zinc telluride | DFT (LDA) | shear modulus (Hill average): 22.53 GPa | Young's modulus (Hill average): 59.34 GPa | elastic constant C11: 73.33 GPa | elastic constant C12: 44.28 GPa | elastic constant C44: 30.24 GPa [experimental value: shear modulus 23.5 GPa, Young's modulus 61.1 GPa, C11 72.2 GPa (cubic), C12 40.78 GPa (cubic, single crystal, 298 K), C44 31.2 GPa (300 K)]
InB2P3 (No. 44) | DFT (PBEsol) | density: 4.203 g/cm³ | mean distance to the nearest neighbour: 2.066 Å | lattice constant a: 3.408 Å | lattice constant b: 10.45 Å | lattice constant c: 5.087 Å | mean distance from the B site to its 4 nearest neighbours: 2.012 Å
MgCd2S2Se (P3m1) | DFT (PBE) | energy of formation: -0.85 eV per atom
Ga3Zr (No. 139) | DFT (r2SCAN) | density of states within about 0.2 eV of the Fermi level: 0.255 states/eV per atom | mean Fermi velocity: 8.033 10⁵ m/s
RuCo (P-3m1), on the lattice of RuRh | DFT (PBE) | mean distance to the nearest neighbour: 2.629 Å | mean distance from the Co site to its 12 nearest neighbours: 2.691 Å
Ni3Al4 (C2/m) | MEAM (force field) (remark: doubtful: it relaxed to a cell whose proportions differ from the given one's by over 8%) | shear modulus (Hill average): 45.68 GPa | Young's modulus (Hill average): 120.8 GPa
beta-Si3N4 (P63/m), at 20 GPa | RPBE | volume: 9.9 Å³ per atom [experimental value: Si3N4 (P63/m) at ambient pressure: volume 10.39 Å³/atom (200 K, diffraction)]
copper aluminum oxide (No. 156) | DFT (PBEsol) | volume: 10.9 Å³ per atom [experimental value: CuAlO2 (R-3m): volume 10.04 Å³/atom (diffraction)]